DFT results

| crystal | space group | case | theory | remark | highest optical phonon frequency at Γ [cm⁻¹] | observed |
|---|---|---|---|---|---|---|
| Mg4N2BrI | R-3m | - | PET-MAD-S 1.6 (machine-learned potential) | without LO-TO splitting | 536 | - |
| Hg5SeTe4 | I-4 | - | r²SCAN | without LO-TO splitting | 154 | - |
| Ge4O2SBr2 | C2/m | - | r²SCAN | without LO-TO splitting | 554 | - |
| Pd5SnSe2 | I4/mmm | +3% biaxial strain in the (001) plane, other dimensions held | r2SCAN+D3(BJ) | without LO-TO splitting | 212 | - |
| cobalt monosilicide (CoSi) | Immm | in the unit cell of RuSi | MACE-MPA-0 (machine-learned potential) | without LO-TO splitting | 302 | unstrained CoSi (P213): highest zone-centre phonon 420 cm⁻¹ (single crystal, infrared reflectivity) |
| WHf | Fd-3m | - | HISS+SOC | without LO-TO splitting | 168 | - |
| SnGe4SSe4 | R3m | -3% uniaxial strain along [0001] | SevenNet-l3i5 (machine-learned potential) | without LO-TO splitting | 250 | - |
| HgMgS2 | P-4m2 | -1% uniaxial deformation along [100] | PET-OMAD-S (machine-learned potential) | without LO-TO splitting | 347 | - |
| GeSn3O8 | Pmmm | - | r²SCAN | without LO-TO splitting | 824 | - |
| IrMn3Hf2 | R-3m | under biaxial strain of -1% in the (11-20) plane | GGA-PBEsol | not the ground state; doubtful; without LO-TO splitting | 328 | - |
| Ca2SiF8 | C2/m | - | r²SCAN | without LO-TO splitting | 829 | - |
| Sn2Ni5Pt | I4/mmm | - | SevenNet-l3i5 (machine-learned potential) | without LO-TO splitting | 248 | - |
| AlAg2BaS4 | I222 | - | GGA-PBEsol | without LO-TO splitting | 429 | - |
| GaBiSe3 | R3m | - | r2SCAN+D3(BJ) | without LO-TO splitting | 219 | - |
| NiAs-type barium oxide | - | +1.2% uniaxial deformation along [1-100] | rigid-ion Morse (force field) | without LO-TO splitting | 462 | unstrained BaO (Fm-3m): highest zone-centre phonon 146 cm⁻¹ (infrared TO mode) |
| ScK2CsP2O8 | P-3m1 | -2.4% uniaxial deformation along [11-20] | GGA-PBEsol | without LO-TO splitting | 1139 | - |
| Au2BrI | P-421m | - | HSE06+D3(BJ) | doubtful: it relaxed to a cell whose proportions differ from the given one's by over 8%; without LO-TO splitting | 239 | - |
| PtV2HfS8 | C2/m | - | SevenNet-0 (machine-learned potential) | without LO-TO splitting | 319 | - |
| Ag2Sb | Fm-3m | - | BEEF-vdW | without LO-TO splitting | 120 | - |
| ZnNi2Sc3 | P4/mmm | - | PET-OMat-S (machine-learned potential) | without LO-TO splitting | 255 | - |
| FrAuSe | Cmcm | on the lattice of FrAuS | r²SCAN | without LO-TO splitting | 248 | - |
| MgGaZn2Li | I-4m2 | - | PET-MAD-S 1.6 (machine-learned potential) | without LO-TO splitting | 283 | - |
| Bi2S2Se | R-3m | -0.8% uniaxial strain along [1-100] | r2SCAN+D3(BJ) | without LO-TO splitting | 262 | - |
| BaCdBiH | P3m1 | - | MACE-MPA-0 (machine-learned potential) | without LO-TO splitting | 1012 | - |
| WC-type ruthenium monoboride | - | under biaxial strain of +3.6% in the (11-20) plane | HSE | without LO-TO splitting | 489 | - |
| MgLuNO | P4/mmm | in the unit cell of LuFeNO | PET-OMat-S (machine-learned potential) | without LO-TO splitting | 552 | - |
| SrLu2S2H4 | I4/mmm | - | PBEsol+D3(BJ)+SOC | without LO-TO splitting | 1123 | - |
| Co2SbAsS2 | P21 | +1% uniaxial strain along [001] | HSE | without LO-TO splitting | 402 | - |
| GaNb | Cmcm | - | PET-OMAD-S (machine-learned potential) | without LO-TO splitting | 295 | - |
| Na2TiTeO6 | R3 | - | GGA-PBEsol | without LO-TO splitting | 670 | - |
| inverse Heusler CoFe2Si | F-43m | under biaxial strain of +1.5% in the (001) plane | r²SCAN | without LO-TO splitting | 339 | - |
| AgRhTi4 | P4/mmm | - | GGA-PBEsol | without LO-TO splitting | 329 | - |